First-principles data

Sc2O3 (scandium oxide) (Pbca) / DD-RSH-CAM / calculated VBM–CBM gap 7.3 eV; vs lab value: Sc2O3 (bixbyite, Ia-3): band gap = 6.3 eV
In2ZnGeN4 (I-42m) / B1WC / calculated VBM–CBM gap 1.6 eV
intermetallic SrAu2Sn2 (P4/nmm) / PBEsol / calculated VBM–CBM gap 0.0 eV
Pt4VS3Se7 (P3m1) / v2-sregTM / calculated VBM–CBM gap 0.0 eV
TiPtNi2Si4 (titanium platinum nickel silicide) (Pm), [001] axis strained uniaxially by -3% / WC / calculated VBM–CBM gap 0.0 eV
La2NiSb (lanthanum nickel antimonide) (Pnma), uniaxial [001] strain of +2%, laterally clamped / HSE06 / calculated VBM–CBM gap 0.0 eV
CsSn2Br5 (cesium tin bromide) (I4/mcm), [110] axis strained uniaxially by +3% / PBE0-1/3 / calculated VBM–CBM gap 4.4 eV; vs lab value: unstrained CsSn2Br5 (I4/mcm): optical gap = 3.3 eV (powder, diffuse reflectance)
Ag2GeS3 (Cmc21), +0.8% biaxial strain in the (100) plane / revTPSS / calculated VBM–CBM gap 0.7 eV; vs lab value: unstrained Ag2GeS3 (Cmc21): band gap = 2.04 eV (powder, UV-vis diffuse reflectance)
intermetallic MgScAl6 (P4/mmm), ε_biax = +1% in the (001) plane / HSE06 / calculated VBM–CBM gap 0.0 eV
InBa2O3F (P4/nmm) / PBE0 / calculated VBM–CBM gap 4.3 eV; vs lab value: band gap = 4.28 eV (powder, diffuse reflectance)
Ni2ZrSnO6 (nickel zirconium tin oxide) (R3), ferromagnetic order / r2SCAN / calculated VBM–CBM gap 2.2 eV
In3As2Sb (P-3m1), [0001] axis strained uniaxially by +2.4% / HSE06 / calculated VBM–CBM gap 0.0 eV
intermetallic Ru2CuNiAl4 (P4mm) / LDA / calculated VBM–CBM gap 0.0 eV
C2H12F6N6Ti (C2/m), 2 GPa / vdW-DF-cx / calculated VBM–CBM gap 2.6 eV
TiZrHf4N4O6 (Cm), 4 GPa / HSE06 / calculated VBM–CBM gap 3.5 eV
intermetallic HfTa6Nb2 (P-3m1) / HSE06 / calculated VBM–CBM gap 0.0 eV
GaIn7P2As6 (Pmm2), ε_biax = +1% in the (001) plane / HSE06 / calculated VBM–CBM gap 0.6 eV
intermetallic IrTi7 (Fm-3m) / LAK / calculated VBM–CBM gap 0.0 eV
NiPtGeSi (P4mm) / TM / calculated VBM–CBM gap 0.0 eV
ScTi2NbO7 (scandium titanium niobium oxide) (Cmcm), fixed Lu2ScNbO7 cell / PBEsol+DMFT / calculated VBM–CBM gap 0.7 eV
HfZrV6Ge4 (Amm2), on the lattice of HfZrTi6Ge4 / HSE06 / calculated VBM–CBM gap 0.0 eV
In6P3AsSb2 (P3m1) / r2SCAN+D4 / calculated VBM–CBM gap 0.0 eV
LiLuS2 (lithium lutetium sulfide) (R-3m), -4.5% equibiaxial strain in (0001), other strain components zero / DD-r2SCANH / calculated VBM–CBM gap 2.9 eV
Pb2SrCaSe4 (lead strontium calcium selenide) (P2/m) / rMGGAC / calculated VBM–CBM gap 2.2 eV
InLuCl2Br4 (C2) / B1WC / calculated VBM–CBM gap 4.0 eV
Ca2ZrSnS6 (calcium zirconium tin sulfide) (P2_1/c), ε_biax = +1.6% in the (001) plane / r2SCAN / calculated VBM–CBM gap 0.9 eV
YNi4Cd (F-43m), -1% biaxial strain in the (001) plane / r2SCAN / calculated VBM–CBM gap 0.0 eV
SrLi2Pt (Cmcm) / HSE06 / calculated VBM–CBM gap 0.0 eV
Cd3Hg2Zn3S8 (cadmium mercury zinc sulfide) (P3m1) / HSE06 / calculated VBM–CBM gap 1.6 eV
Sn2Cs4Cl4IBr3 (Amm2) / DD-RSH-CAM / calculated VBM–CBM gap 2.8 eV
Sn4GeS4Se (R3m) / HSE06 / calculated VBM–CBM gap 0.4 eV
intermetallic ZrOs2Sn (Fm-3m) / r2SCAN / calculated VBM–CBM gap 0.6 eV